With GFN1-xTB (tight binding), we obtain for W2TiS5Te in Cm (+0.5% biaxial strain in the (001) plane) (remark: doubtful: it relaxed to a cell whose proportions differ from the given one's by over 8%) a cell volume per atom of 17.3 Å³ per atom.

Calculations on AuCu2InSn4 in P-3m1 with PBEsol yield a cell volume per atom of 21.6 Å³ per atom.

With PBEsol, we obtain for Co5PdAl6 in Cmmm (+1% uniaxial strain along [010]) a cell volume per atom of 11.8 Å³ per atom.

Calculations on NbV3 in P4/nmm with HISS+SOC (remark: doubtful: it relaxed to a cell whose proportions differ from the given one's by over 8%) yield a cell volume per atom of 14.4 Å³ per atom.

With SevenNet-0 (machine-learned potential), we obtain for BRu6ScTi in P4/nmm a cell volume per atom of 14.2 Å³ per atom.

Calculations on C7H8P4Te in P21 with r2SCAN+D3(BJ) yield a cell volume per atom of 13.1 Å³ per atom.

Calculations on Al3Ni2Y3Zn in P-62m with SevenNet-0 (machine-learned potential) yield a cell volume per atom of 19.0 Å³ per atom.

With HSE06, we obtain for Al3Ga2InP6 in P3m1 a cell volume per atom of 21.2 Å³ per atom.

In the lab, GaMg2 (P-62c) at ambient pressure shows a volume of 20.15 Å³/atom (diffraction). With PBEsol, we obtain for GaMg2 in P-62c (at 2 GPa) a cell volume per atom of 18.9 Å³ per atom.

Calculations on GeO3Sn in P21/m with rev-vdW-DF2 (remark: doubtful: it relaxed to a cell whose proportions differ from the given one's by over 8%) yield a cell volume per atom of 13.7 Å³ per atom.

Calculations on C10H10Br4N2Pt in C2/m with PET-MAD-S 1.6+D3(BJ) (machine-learned potential) yield a cell volume per atom of 12.4 Å³ per atom.

Calculations on cerium disilicide in I41/amd with LDA yield a cell volume per atom of 18.8 Å³ per atom.